Computed values

AlWTi (Fmm2), uniaxial strain ∥ [010]: -0.8%; PBEsol; unit-cell edge length a 4.615 Å; length of lattice vector b 13.85 Å; unit-cell parameter c 8.775 Å; calculated density 9.189 g/cm^3; average nearest-neighbor distance ⟨d_NN⟩ 2.670 Å; distance from titanium to the closest atom in its first coordination shell 2.675 Å
MoSeS (P-3m1), ε_biax = -0.8% in the (0001) plane; LDA; calculated minimum vertical band gap 0.849 eV
In5P4As (R3m); PET-MAD-S 1.6 (machine-learned potential); VRH shear modulus G 28.51 GPa; isotropic Young's modulus in the Voigt–Reuss–Hill (VRH) scheme 74.30 GPa; elastic stiffness coefficient c11 107.6 GPa; elastic stiffness coefficient c12 43.79 GPa; elastic stiffness coefficient c13 36.85 GPa; elastic stiffness coefficient c33 116.1 GPa
MoW2Ge3Si3 (Cm), ε_biax = -0.75% in the (001) plane; rev-vdW-DF2; mean density of states in a window of roughly ±0.2 eV centred on E_F 0.159 states/eV per atom
SnTi2Ba3O9 (P4/mmm), ε_biax = +0.8% in the (100) plane; rigid-ion Morse (force field); strain-induced change in total energy 1.274 meV/atom; avg. in-plane stress (+ = tension) 1.903 GPa
Ti2NbN3 (C2/m), +3.6% shear strain between [010] and [100]; PET-MAD-S 1.6 (machine-learned potential); strain-induced change in total energy 5.236 meV/atom; shear stress 4.743 GPa
SnCu3Ag3Sb (Pmm2), external pressure of 4 GPa; PBEsol; mean density of states in a window of roughly ±0.2 eV centred on E_F 0.214 states/eV per atom
Sr2TiSnO6 (I4/m), -1.6% uniaxial strain along [100]; PBEsol (remark: without LO-TO splitting); maximum zone-center phonon frequency (no LO-TO splitting) 791 1/cm
Pd5PtMn2 (P4/mmm); PBEsol; unit-cell edge length a 3.848 Å; unit-cell parameter c 7.722 Å; calculated density 12.15 g/cm^3; average nearest-neighbor distance ⟨d_NN⟩ 2.721 Å
Cu2GaAlO4 (P-3m1); MACE-MPA-0+D3(BJ) (machine-learned potential); heat of formation -1.85 eV/atom
Cs2CdSnBr5Cl (Amm2); PBEsol; unit-cell edge length a 5.691 Å; length of lattice vector b 11.22 Å; unit-cell parameter c 10.93 Å; calculated density 4.436 g/cm^3; average nearest-neighbor distance ⟨d_NN⟩ 2.951 Å; distance from chlorine to the closest atom in its first coordination shell 2.587 Å
AgO (P42/mmc), ε_biax = +0.8% in the (001) plane; PBEsol; atomic volume 14.4 Å^3/atom [measured: unstrained AgO (C2/c): volume 13.33 Å³/atom (diffraction)]
SnS2, sheet; rev-vdW-DF2; in-plane ⟨Y_2D⟩ 66.07 N/m
tetragonal PbTiO3 (P4mm); LDA; harmonic mean of the directional hole effective masses 0.475 m_e
Ga2TeSe (P-6m2); MACE-MPA-0+D3(BJ) (machine-learned potential); elastic stiffness coefficient c44 13.38 GPa
β-Si3N4, relaxed from P63; MS2; calculated minimum vertical band gap 5.026 eV [measured: Si3N4 (γ, spinel, Fd-3m): band gap 5.05 eV]
magnetite (Fe3O4) (Fd-3m), +1% uniaxial strain along [001]; PBEsol; mean density of states in a window of roughly ±0.4 eV centred on E_F 0.497 states/eV per atom; spin polarization near the Fermi level -65.49 %; maximum atom-resolved spin moment 3.483 Bohr magnetons; strain-induced change in total energy 0.391 meV/atom; σ_uniaxial (tensile > 0) 1.409 GPa [measured: unstrained Fe3O4 (Fd-3m): ordered moment 4 μB (powder, for Fe, 298 K, A (tetrahedral) site, room temperature uncertain)]
Co3Pt2Cu3 (P4mm), -1% biaxial strain in the (001) plane; LDA; magnetic moment 0.68 Bohr magnetons per atom
InCuS2, sheet; PBEsol; electron affinity (EA) 4.63 eV
fluorite TiO2 (Fm-3m); PBE; calculated density 4.693 g/cm^3; average nearest-neighbor distance ⟨d_NN⟩ 2.094 Å; unit-cell edge length a 4.835 Å; ⟨d_NN⟩ (Ti site, 8-fold coordination) 2.094 Å [measured: TiO2 (phase not stated): density 4.17 g/cm³]
SnSb2Te4 (R-3m); LDA (remark: doubtful: the gap is so narrow that the bands may be crossed or inverted); calculated energy band gap 0.06 eV
monoclinic TaLaO4 (P21/c); r2SCAN; harmonic mean of the directional hole effective masses 1.969 m_e
LiCl (Fm-3m), on the lattice of LiBr; r²SCAN+rVV10; calculated energy band gap 6.19 eV [measured: unstrained LiCl (Fm-3m): band gap 9.5 eV (approximate, exciton absorption not clearly separated, optical absorption)]
Cs2S3 (Cmc21); r2SCAN; atomic volume 35.1 Å^3/atom [measured: volume 34.21 Å³/atom (diffraction)]
wurtzite CdTe (P63mc), -1.5% uniaxial strain along [0001], other dimensions held; PW91; calculated energy band gap 0.64 eV [measured: CdTe (wurtzite, P63mc): band gap 1.53 eV (nanostructure, micro-photoluminescence)]
half-Heusler CoZrAs; WC (remark: without LO-TO splitting); maximum zone-center phonon frequency (no LO-TO splitting) 257 1/cm
TaMoS2Se2 (P3m1), -0.75% biaxial strain in the (0001) plane; PBE+D3(BJ); atomic volume 19.0 Å^3/atom
WSSe, sheet; HSE03; calculated minimum vertical band gap 2.075 eV
Ba2HfPbO6 (P4/mmm); PW91 (remark: doubtful: it includes the strain energy of another functional's geometry); heat of formation -2.60 eV/atom
AlNiLi2O4 (C2/m), ε_biax = +3% in the (001) plane; PET-OMat-S (machine-learned potential); atomic volume 8.8 Å^3/atom
MgI2 (R-3m), ε_biax = +3% in the (0001) plane; PBE+D3(BJ) (remark: without LO-TO splitting); maximum zone-center phonon frequency (no LO-TO splitting) 247 1/cm
ZrMoCN (P3m1), +1.5% uniaxial strain along [0001]; r2SCAN; unit-cell edge length a 3.076 Å; unit-cell parameter c 5.714 Å; calculated density 7.561 g/cm^3; average nearest-neighbor distance ⟨d_NN⟩ 2.232 Å; distance from carbon to the closest atom in its first coordination shell 2.182 Å; longest C–neighbour distance in the first coordination sphere 2.377 Å